DFT results

## BeCdSe2 (P-4m2, tetragonal), under biaxial strain of -0.5% in the (001) plane
r²SCAN+D3(BJ) results
atomic volume: 22.0 Å3/atom

## Ti3Mo2Al (P4/mmm)
PET-OMat-S (machine-learned potential) results
elastic stiffness constant C11: 194.3 GPa
elastic stiffness constant C12: 122.1 GPa
elastic stiffness constant C13: 102.4 GPa
elastic stiffness constant C33: 187.8 GPa
elastic stiffness constant C44: -0.82 GPa

## LaInOSe2 (Aem2, orthorhombic)
TM results
atomic volume: 22.6 Å3/atom

## GaAuBi2 (R3m, rhombohedral), 1.5 GPa
HSE06 hybrid DFT results
atomic volume: 31.2 Å3/atom

## TiPdCoGa (F-43m, cubic)
HSE12s results
electronic density of states near the Fermi level (within about 0.2 eV): 0.231 states/eV per atom
degree of spin polarisation around E_F: 51.36 %
highest spin moment of any atom: 1.987 Bohr magnetons

## HfTiZnIn (P4mm, tetragonal), under biaxial strain of -1.2% in the (001) plane
DFT (PBEsol) results
remark: without LO-TO splitting
top zone-centre optical mode: 234 1/cm

## ZnHg3S2Te2 (R3m)
PET-MAD-S 1.6 (machine-learned potential) results
elastic stiffness constant C44: 12.19 GPa
Poisson's ratio ν_H in the Hill approximation: 0.352
speed of sound (longitudinal, polycrystalline): 3.081 km s⁻¹
speed of sound (shear waves, polycrystal): 1.473 km s⁻¹
θ_D from elastic constants: 160.6 K

## Sn4S5 (I4/m, tetragonal)
r²SCAN+D3(BJ) results
atomic volume: 24.0 Å3/atom

## β-Al2TiO5 (Cmcm, orthorhombic)
HSE06+BSE results
lowest direct exciton binding energy: 1.135 eV
energy of the first bright exciton: 3.912 eV
index of refraction at 589 nm (excitons included): 2.067
experiment: refractive index = 1.98 (orthorhombic, at 589 nm, least principal value)

## Co2HfSi2 (I4/mmm), +1% biaxial strain in the (110) plane
r2SCAN meta-GGA results
remark: without LO-TO splitting
top zone-centre optical mode: 517 1/cm

## VMoGe4 (C2/m, monoclinic)
DFT (PBEsol) results
θ_D from elastic constants: 528.6 K

## Ra2YAsO6 (Fm-3m, cubic)
BEEF-vdW results
remark: doubtful
directionally averaged hole effective mass (harmonic mean): 1.749 m_0

## Ni2CuIn (P4/mmm, tetragonal)
MACE-MPA-0 (machine-learned potential) results
remark: without LO-TO splitting
top zone-centre optical mode: 223 1/cm

## NiAs-type BaO (P63/mmc), +1% biaxial strain in the (10-10) plane
r2SCAN meta-GGA results
lowest optical-branch frequency at the BZ center (negative for an imaginary mode): 76.68 1/cm
κ_l,avg (300 K): 3.997 W/m-K
κ_ph(300 K) perpendicular to the c axis: 3.804 W/m-K
phonon thermal conductivity along the c-axis at room temperature: 4.384 W/m-K
average lattice thermal conductivity of the isotopically pure crystal at room temperature: 4.006 W/m-K
experiment: unstrained BaO (Fm-3m): thermal conductivity = 3 W/(m K) (ceramic, 298 K), thermal conductivity = 3 W/(m K) (300 K, experimental value quoted from Landolt-Börnstein), thermal conductivity = 2.3 W/(m K) (300 K)

## Hf2NbSn (P4/mmm)
HSE06 hybrid DFT results
compression modulus: 129 GPa

## Hf2Sn2Se5S3 (Cm, monoclinic)
TM results
remark: doubtful: it includes the strain energy of another functional's geometry
E_f: -0.99 eV per atom

## InGeTe2 (R-3m)
HSE06 hybrid DFT results
calculated bandgap energy: 0.00 eV

## Mg2Y3Al (P-3m1, trigonal), constrained to the Mg2Y3In lattice
r2SCAN meta-GGA results
electronic density of states near the Fermi level (within about 0.2 eV): 0.873 states/eV per atom
direction-averaged ω_p: 3.183 eV
ħω_p,ab: 3.200 eV
unscreened plasma frequency along c: 3.149 eV
direction-averaged resistivity scaling figure of merit (ρ_0λ): 18.50 10⁻¹⁶ Ω m²
in-plane ρλ product: 18.66 10⁻¹⁶ Ω m²

## YScSbAsO8 (I-4m2, tetragonal)
HLE16 results
directionally averaged hole effective mass (harmonic mean): 4.277 m_0

## Sn3Se4Te2 (C2/m, monoclinic)
optPBE-vdW results
electronic density of states near the Fermi level (within about 0.4 eV): 0.370 states/eV per atom

## Ga2Al2B3P7 (Imm2, orthorhombic)
r2SCAN meta-GGA results
remark: without LO-TO splitting
top zone-centre optical mode: 680 1/cm

## Cd3S2Se (Cmc2_1, orthorhombic)
PBEsol+D3(BJ) results
remark: doubtful: it includes the strain energy of another functional's geometry
E_f: -0.58 eV per atom

## Hf6NbCr2In3 (Cmmm, orthorhombic)
HSEsol results
calculated bandgap energy: 0.00 eV

## Sc3PdN (I4/mcm, tetragonal), constrained to the Sc3PdO lattice
HSE06 hybrid DFT results
calculated bandgap energy: 0.00 eV

## HgBe3S3Se (R3m, rhombohedral)
HSE06 hybrid DFT results
calculated bandgap energy: 2.30 eV

## K2PtSe2 (Immm)
r2SCAN meta-GGA results
calculated minimum vertical band gap: 1.826 eV

## TiRhNiCu (Pmmm), on the lattice of HfRhNiCu
WC results
net magnetic moment μ: 0.00 μ_B/atom

## In2Ga3P3O3 (Pmm2, orthorhombic)
HSE06 hybrid DFT results
calculated minimum vertical band gap: 1.393 eV
directionally averaged hole effective mass (harmonic mean): 0.292 m_0

## Zr3Nb3SiAs2 (P-62m)
SevenNet-0 (machine-learned potential) results
elastic stiffness constant C44: 31.57 GPa
Poisson's ratio ν_H in the Hill approximation: 0.403
speed of sound (longitudinal, polycrystalline): 4.952 km s⁻¹
speed of sound (shear waves, polycrystal): 1.998 km s⁻¹
θ_D from elastic constants: 254.2 K

## Ga4AlBN6 (R3), +1% uniaxial strain along [0001]
DFT (PBEsol) results
strain energy: 1.154 meV per atom
axial stress under uniaxial loading (tensile positive): 3.649 GPa

## Mg4Mn4Si3Ge (I4mm, tetragonal), uniaxially strained by +0.5% along [110]
r²SCAN+rVV10 results
remark: not the ground state
atomic volume: 15.8 Å3/atom

## AlGa3Se6 (P1, triclinic)
DFT (PBEsol) results
remark: doubtful
⟨ε_∞⟩: 7.692
n_avg (long-wavelength limit, mean over directions): 2.773